First-principles data

compound, space group, system, method, remark, calculated band gap [eV], lab value
cubic barium stannate, Pm-3m, -, HSE06@PBE, -, 2.57, band gap = 3.1 eV (perovskite)
In2Ga4As3P3, Cm, -, HSE06, -, 1.34, -
monoclinic InGaO3, -, "(100)-oriented surface, 12.7 Å thick film", HSE06@PBE, "doubtful: the step to a band edge, which was taken from another method's bands, may not hold here", 3.39, "bulk InGaO3 (β-Ga2O3 type, C2/m): band gap = 3.3 eV (approximate)"
rhombohedral indium(III) oxide, -, -, PBE, -, 1.02, optical gap = 3.7 eV (corundum (α))
zircon-type BVO, -, "(110)-oriented surface, 10.3 Å thick film", PBEsol, -, 2.46, -
hcp strontium, -, "(10-10)-oriented surface, 7.2 Å thick film", r2SCAN+D4, -, 0.00, "bulk Sr (Fm-3m): band gap = 0 eV (a metal, no gap)"
ordered Mg0.75Zn0.25Se, Cmmm, -, LAK, -, 1.14, -
IrCuGe2, Pnnm, "(010)-oriented surface, 6.6 Å thick film", PBEsol, -, 0.00, -
ordered GaTe0.5Se0.5, R3m, "2D sheet, 1-layer", HSE06@PBE, -, 1.93, "GaTe0.5Se0.5 (alloy, monoclinic, C2/m): band gap = 1.8 eV (nanostructure, photoluminescence)"
Al4P3As, R3m, "(11-20) surface, 3.9 Å film", HSE06+D3(BJ), -, 2.96, -
hexagonal delafossite ScCuO2, -, "(11-20)-oriented surface, 4.9 Å thick film", HSE06, -, 3.18, bulk ScCuO2 (phase not stated): band gap = 3.5 eV
CrFeSeTe, P3m1, "(11-20)-oriented surface, 5.8 Å thick film", PBEsol, -, 0.00, -